Simulation summary

## rhombohedral BaPb3 (space group No. 166)
SevenNet-l3i5 (machine-learned potential) results
atomic volume: 35 Å³ per atom

## B1 SrO
GGA-PBE results
atomic volume: 18 Å³ per atom
measured: volume 17.19 Å³/atom (298 K, diffraction)